Within PBE+D3(BJ), neutral Li in an interstitial position in Mo4S4SeTe3 [P3m1] (cell size N_atoms = 36) (remark: doubtful) is found to have a DOS near EF (about ±0.4 eV) of 0.157 states/eV per atom.
A neutral missing vanadium atom in NbVC2 [P-6m2] (36-atom cell, chemical potentials of the pure elements) was studied in r2SCAN (remark: doubtful: it includes the strain energy of another functional's geometry), where its defect formation enthalpy ΔHf equals 4.90 eV.
Within r2SCAN, ZrS2 (zirconium(IV) sulfide) [Pnma] is found to have a calculated band gap of 0.71 eV. Measurements on ZrS2 (1T octahedral layered, P-3m1) find a band gap of 1.68 eV.
The (110) surface of Ni2Pt [I4/mmm] (thickness t = 3.7 Å) was studied in PBEsol (remark: doubtful), where its net spin moment equals 0.62 Bohr magnetons per atom.
Cd3S2Se [Imm2] was studied in optB86b-vdW (remark: doubtful: it includes the strain energy of another functional's geometry), where its ΔHf equals -0.65 eV/atom.
AlNb3C2 [P6_3/mmc] was studied in PBEsol, where its DOS near EF (about ±0.4 eV) equals 0.303 states/eV per atom.
Within HSE06, the (11-20) surface of SrMgSeTe [R3m] (6.5 Å film) is found to have a conduction band minimum below the vacuum level of 2.27 eV.
Within rev-vdW-DF2, a sheet of Sn2SSe [Amm2] (number of layers: 1) (remark: doubtful) is found to have a VBM depth below vacuum of 4.51 eV.
Within PW91, the (101) surface of CuO (copper(II) oxide) [P4_2/mmc] (thickness t = 12.8 Å) is found to have a DOS near EF (about ±0.2 eV) of 0.601 states/eV per atom.
YScTa2Ga4As4 [C222] was studied in PBE (remark: doubtful: it includes the strain energy of another functional's geometry), where its ΔHf equals -0.36 eV/atom.
Within PBE, a substitutional Ga impurity at the Zn site (site 3 of 5) in Zn5S4Se [Cm] (1/15 substitution) (remark: doubtful: the moment doesn't fit the electron count, so bands are partly filled on this k-mesh) is found to have a calculated largest eigenvalue gap in the neighborhood of the Fermi level of 1.022 eV and a calculated occupied-unoccupied gap of 0.000 eV.
The (10-10) surface of wurtzite cadmium telluride (thickness t = 8.1 Å) was studied in LDA, where its VBM depth below vacuum equals 5.55 eV. Experimentally, CdTe (F-43m) has an ionisation energy of 5.8 eV.
NaAgTiWO6 [R3] was studied in LDA (VWN) (remark: doubtful: it includes the strain energy of another functional's geometry), where its alloy formation enthalpy from the R3 parent compounds Na2TiWO6 and Ag2TiWO6 equals -0.243 meV per atom.
Within PBE, the (100) surface of Au (gold) [I4/mmm] (thickness t = 8.5 Å) (remark: doubtful: it includes the strain energy of another functional's geometry) is found to have a surface energy γ of 0.92 J/m^2. In experiments on Au (fcc, Fm-3m), the mean surface energy is 1.4 J/m² (solid surface tension).
Within PBEsol, a substitutional Cd impurity at the Zn site in MoSi2-type ZnTi2 (1/9 substitution) is found to have a ΔE_sub of 0.54 eV.
A sheet of SnGeS2 was studied in HSE06 (remark: doubtful: it includes the strain energy of another functional's geometry), where its mixing energy relative to isostructural GeS and SnS sheets equals 3.115 meV per atom.
Within PW91, a sheet of Bi2Sb2SeSTe4 (remark: doubtful) is found to have a conduction band minimum below the vacuum level of 4.96 eV.
ZrLu [Cm] was studied in PBEsol, where its average volume per atom equals 24.6 A^3/atom.
A neutral In-on-Al antisite (site 2 of 2) in InAl3P4 [I-42m] (32-atom cell) was studied in PBEsol, where its avg. 1NN radial relaxation around the defect (+ outward, − inward) equals 0.135 Å and its largest atomic shift in the host crystal equals 0.136 Å.
A sheet of tolbachite (CuCl2) [C2/m] (2 layers) was studied in PBE+D3(BJ), where its conduction band minimum below the vacuum level equals 6.45 eV.
Within PBE+D3(BJ), a sheet of P2Se3 [P21/c] (2 layers) is found to have a VBM depth below vacuum of 5.28 eV.
Within r2SCAN, a neutral Hg-on-Cd antisite in HgCdSeTe [P3m1] (36-atom cell, chemical potentials of the pure elements) (remark: doubtful: it includes the strain energy of another functional's geometry) is found to have a defect formation enthalpy ΔHf of 0.83 eV.
Within PET-MAD-S 1.6 (machine-learned potential), the (110) surface of SnPbO2 [Imma] (thickness t = 5.9 Å) is found to have a surface energy γ of 0.53 J/m^2.
Within r2SCAN, the (11-20) surface of WC-type tantalum mononitride (thickness t = 10.2 Å) is found to have an avg. NN distance rNN of 2.166 Å, a slab thickness between the outermost nuclei of 8.654 Å and a shortest interatomic distance of 2.055 Å.
Within SevenNet-l3i5 (machine-learned potential), a substitutional Pt impurity at the Co site in CoFeLa2Si2 [P-4m2] (1/4 substitution) is found to have a ΔE_sub of -0.66 eV.
Within PBEsol, neutral Li in an interstitial position in SnKAs [P6_3mc] (24-atom cell, chemical potentials of the pure elements) is found to have a defect formation enthalpy ΔHf of 0.38 eV.
The (110) surface of zincblende indium bismuthide (thickness t = 9.5 Å) was studied in optB88-vdW (remark: doubtful: it includes the strain energy of another functional's geometry), where its surface energy γ equals 0.34 J/m^2.
The (11-20) surface of PtSeTe [P3m1] (thickness t = 5.9 Å) was studied in PBE (remark: doubtful: it includes the strain energy of another functional's geometry), where its surface energy γ equals 0.69 J/m^2.
A substitutional S impurity at the N site (next to 3 Nb and 3 Ta) in NbTa2N3 [P-6m2] (1/12 substitution) was studied in PBE, where its DOS near EF (about ±0.4 eV) equals 0.113 states/eV per atom.
The (11-20) surface of MoSiC2 [P63mc] (6.2 Å film) was studied in optB88-vdW, where its E_vac − EF equals 4.98 eV.
Within PBE, NbTa2SrC6 [Cm] is found to have a crystal density of 8.073 g/cm3, an avg. NN distance rNN of 1.735 Å, an a-axis lattice constant of 7.035 Å, a length of lattice vector b of 11.37 Å, a c of 3.342 Å and a β (conventional cell) of 109.0 degrees.
A sheet of orthorhombic germanium monosulfide [Pnma] (2-layer) was studied in PBE0@PBE, where its VBM depth below vacuum equals 5.49 eV. Experiment gives GeS (orthorhombic (GeS-type, Pnma)) an ionisation energy of 5.7 eV (photoemission).